Computed values

clausthalite (PbSe)
functional: GFN1-xTB (tight binding)
V/N: 26 Å³ per atom
experiment: volume 28.45 Å³/atom (120 K, diffraction)